{"formula": "Cs2CaClI3", "sg": "Immm", "xc": "r2SCAN-L", "remark": "doubtful", "mh* (harmonic average over directions) [mₑ]": 1.653}
{"formula": "zinc tantalum vanadium oxide (Zn3TaVO8)", "sg": "Cmc21", "xc": "PET-OMAD-S (machine-learned potential)", "K0 [GPa]": 113}
{"formula": "scandium gallium gold oxide (ScGaAu2O6)", "sg": "P2/m", "xc": "GW (G0W0 from HSE06)", "calculated energy gap [eV]": 3.31}
{"formula": "L21 ScCu2In", "xc": "HSE12s", "atomic volume [Å³/atom]": 16.5, "measured": "volume = 16.09 Å³/atom (diffraction)"}